Calculated properties

[DFT (PBE)] Pb2SnTiO6 [R3m] (remark: without LO-TO splitting): top zone-centre optical mode = 739 1/cm
[CHGNet 0.3.0 (machine-learned potential)] C15 TiCo2 [Fd-3m, no. 227] (remark: without LO-TO splitting): top zone-centre optical mode = 290 1/cm
[RPBE] In4SbAs3 [P-43m] (remark: doubtful; without LO-TO splitting): top zone-centre optical mode = 183 1/cm
[DFT (PBEsol)] SrCd2Ag [P4/mmm, no. 123] (remark: without LO-TO splitting): top zone-centre optical mode = 118 1/cm
[DFT (PBE)] Ti2Se3S3, sheet, on the lattice of Hf2Se3S3 (remark: without LO-TO splitting): top zone-centre optical mode = 547 1/cm
[PET-OMat-S (machine-learned potential)] NbBSn2 [R3m, no. 160] (remark: without LO-TO splitting): top zone-centre optical mode = 436 1/cm
[PET-OMAD-S (machine-learned potential)] TaNb2C3 [Immm, no. 71], ε_biax = +2% in the (001) plane, all other strains zero (remark: without LO-TO splitting): top zone-centre optical mode = 612 1/cm
[PET-OMat-S+D3(BJ) (machine-learned potential)] ordered In0.25Ga0.75Te [P3m1, no. 156], at the lattice parameters of InGa3Se4 (remark: without LO-TO splitting): top zone-centre optical mode = 316 1/cm
[PBEsol+D3(BJ)] Li2AgCd [F-43m, no. 216] (remark: without LO-TO splitting): top zone-centre optical mode = 379 1/cm
[PET-OMat-S (machine-learned potential)] Hf3ZrTi4Si8 [Pm] (remark: without LO-TO splitting): top zone-centre optical mode = 414 1/cm
[rigid-ion Morse (force field)] cuprite (Cu2O), uniaxial strain ∥ [001]: +1.5%, transverse dimensions constant (remark: without LO-TO splitting): top zone-centre optical mode = 680 1/cm; vs expt.: unstrained Cu2O (cuprite, Pn-3m): highest zone-centre phonon = 605 cm⁻¹ (single crystal, infrared reflectance with Kramers-Kronig transformation)
[SevenNet-0 (machine-learned potential)] ThS2 [Pnma], on the lattice of ThSe2 (remark: without LO-TO splitting): top zone-centre optical mode = 287 1/cm
[DFT (PBEsol)] PdAu [R-3m, no. 166] (remark: without LO-TO splitting): top zone-centre optical mode = 200 1/cm
[SevenNet-l3i5 (machine-learned potential)] Mg4ZrGeO8 [C2/m, no. 12] (remark: without LO-TO splitting): top zone-centre optical mode = 681 1/cm
[PET-MAD-S 1.6 (machine-learned potential)] KLiPb2Cl6 [P4/mmm] (remark: without LO-TO splitting): top zone-centre optical mode = 264 1/cm
[SevenNet-0 (machine-learned potential)] AlScSi2O7 [C2, no. 5] (remark: without LO-TO splitting): top zone-centre optical mode = 1066 1/cm
[r²SCAN+D3(BJ)-ATM] β-GaAlO3 (remark: without LO-TO splitting): top zone-centre optical mode = 812 1/cm
[GFN1-xTB (tight binding)] B2PN, freestanding sheet, both in-plane lattice constants changed by +3% (remark: without LO-TO splitting): top zone-centre optical mode = 1030 1/cm
[DFT (PBE)] anatase HfO2 [I4_1/amd, no. 141], ε_biax = -2% in the (001) plane (remark: without LO-TO splitting): top zone-centre optical mode = 684 1/cm; vs expt.: unstrained HfO2 (monoclinic, P21/c): highest zone-centre phonon = 774 cm⁻¹ (highest Raman-active mode, Raman spectroscopy)
[PET-MAD-S 1.6 (machine-learned potential)] HfP2S6 [Fdd2, no. 43] (remark: without LO-TO splitting): top zone-centre optical mode = 594 1/cm
[DFT (PBE)] ordered Zr0.25Hf0.75O2 [P2/m, no. 10], at the lattice parameters of ZrTi3O8 (remark: without LO-TO splitting): top zone-centre optical mode = 867 1/cm
[MACE-MPA-0 (machine-learned potential)] KTlCl2 [P-3m1] (remark: without LO-TO splitting): top zone-centre optical mode = 150 1/cm
[DFT (PBE)] TaNbP2 [P-6m2] (remark: without LO-TO splitting): top zone-centre optical mode = 392 1/cm
[DFT (PBEsol)] ordered Sn0.5Si0.5C [P6_3mc, no. 186] (remark: without LO-TO splitting): top zone-centre optical mode = 885 1/cm
[SevenNet-l3i5 (machine-learned potential)] In2Al2AsSb3 [Pmm2] (remark: without LO-TO splitting): top zone-centre optical mode = 290 1/cm
[rVV10] L10 PdZn, uniaxial strain ∥ [001]: -0.8% (remark: without LO-TO splitting): top zone-centre optical mode = 193 1/cm
[PET-OMat-S (machine-learned potential)] trigonal Mg3Bi2 (remark: without LO-TO splitting): top zone-centre optical mode = 214 1/cm
[DFT (PBEsol)] MgPbS2 [R3m, no. 160] (remark: without LO-TO splitting): top zone-centre optical mode = 328 1/cm
[DFT (PBE)] K3Cl2Br [I4/mmm, no. 139] (remark: without LO-TO splitting): top zone-centre optical mode = 136 1/cm
[PET-OMAD-S (machine-learned potential)] Zr2Ti3N5 [C2/m] (remark: without LO-TO splitting): top zone-centre optical mode = 613 1/cm
[PET-OMat-S (machine-learned potential)] Li4AuCuSb2 [R3m, no. 160] (remark: without LO-TO splitting): top zone-centre optical mode = 357 1/cm
[DFT (PBE)] WGe2 [I4/mmm, no. 139] (remark: without LO-TO splitting): top zone-centre optical mode = 260 1/cm